DFT-PBE run on Hf₂CoNi₃Si₄ (space group C222), (001)-plane biaxial strain: -0.75% finished: longest distance from Ni to its first shell of neighbours = 2.261 Å, strain normal to the (001) plane = 0.671 %
DFT-PBE run on GeSi5N8 (space group Pm) finished: mean electron mass = 0.46 m_e
PBE+D3(BJ) run on ordered MoS₀.₂₅Se₁.₇₅ (space group P3m1), (0001)-plane biaxial strain: -1% finished: volume = 19.1 Å³/atom
DFT-PBEsol run on YAlO₃ (space group R-3c), (0001)-plane biaxial strain: +0.5% finished: volume = 10.1 Å³/atom; vs experiment: unstrained YAlO3 (P63/mmc): volume = 12.34 Å³/atom (diffraction)
DFT (LDA) run on GeSi6 (space group R3m), -1% biaxial strain in the (0001) plane finished: volume = 19.9 Å³/atom
DFT-PBE run on RbLiSr2Cl6 (space group P4/mmm), at 3 GPa finished: lattice constant a = 5.463 Å, lattice constant c = 10.93 Å, density = 2.446 g/cm³, mean distance to the nearest neighbour = 2.948 Å, mean distance from the Sr site to its 6 nearest neighbours = 2.733 Å
MACE-MPA-0 (machine-learned potential) run on PdRhCo₄Pt₂ (space group P2/m) finished: shear modulus (Hill average) = 102.8 GPa, Young's modulus (Hill average) = 265.9 GPa
MACE-MPA-0 (machine-learned potential) run on TaNb2V2N5 (space group R3m), at 4 GPa finished: volume = 9.9 Å³/atom